Simulation summary

hexagonal CrN (P6₃/mmc, no. 194) was studied in r2SCAN meta-GGA, where its calculated minimum direct energy gap equals 1.32 eV. Within HSE06 hybrid DFT, trigonal TiHf₂Sr₃O₉ (P3̄m1, no. 164) is found to have a calculated minimum direct energy gap of 4.54 eV, a calculated E_gap with SO coupling of 4.31 eV and a calculated lowest direct energy gap with spin–orbit effects of 4.53 eV. trigonal CaSr₂Sb₂ (P3̄m1, no. 164) was studied in r2SCAN+rVV10, where its calculated minimum direct energy gap equals 1.10 eV and its calculated E_gap with SO coupling equals 0.61 eV. orthorhombic ZrF₄ (Ccce, no. 68) was studied in HSE06 hybrid DFT, where its calculated minimum direct energy gap equals 7.87 eV and its calculated E_gap with SO coupling equals 7.84 eV. Within GW (G0W0@r2SCAN), low-temperature GeS₂ (Fdd2, no. 43) is found to have a calculated minimum direct energy gap of 4.21 eV, a quasiparticle residue at the top of the valence band of 0.76, a QP weight at the CBM of 0.79, a calculated E_gap with SO coupling of 4.14 eV and a calculated lowest direct energy gap with spin–orbit effects of 4.20 eV. As measured, GeS2 (phase not stated) has a band gap of 3.4 eV. cubic Rb₂SBr₆ (Fm3̄m, no. 225) was studied in HSE06 hybrid DFT, where its calculated minimum direct energy gap equals 2.35 eV and its calculated E_gap with SO coupling equals 1.91 eV. ZnIn2Te2Se2 (P1) was studied in GW (G0W0@r2SCAN), where its calculated minimum direct energy gap equals 1.88 eV, its quasiparticle residue at the top of the valence band equals 0.77, its QP weight at the CBM equals 0.79, its calculated E_gap with SO coupling equals 1.75 eV and its calculated lowest direct energy gap with spin–orbit effects equals 1.75 eV. monoclinic Ni₃NaO₆ (C2/m, no. 12) was studied in HSE06 hybrid DFT, where its calculated minimum direct energy gap equals 2.42 eV. hexagonal LaBr₃ was studied in HSE06 hybrid DFT, where its calculated minimum direct energy gap equals 4.64 eV, its calculated E_gap with SO coupling equals 4.44 eV and its calculated lowest direct energy gap with spin–orbit effects equals 4.44 eV. Experiment gives it a band gap of 5.9 eV. monoclinic U₂YTl₃Se₆ (C2/m, no. 12) was studied in r2SCAN+rVV10, where its calculated minimum direct energy gap equals 0.69 eV and its calculated E_gap with SO coupling equals 0.60 eV. monoclinic C₁₁H₁₂F₂O₄ (C2, no. 5) was studied in HSE06 hybrid DFT, where its calculated minimum direct energy gap equals 5.15 eV and its calculated E_gap with SO coupling equals 4.96 eV. monoclinic Au₂CuKS₂ (C2/m, no. 12) was studied in HSE06 hybrid DFT, where its calculated minimum direct energy gap equals 2.42 eV, its calculated E_gap with SO coupling equals 1.70 eV and its calculated lowest direct energy gap with spin–orbit effects equals 2.28 eV.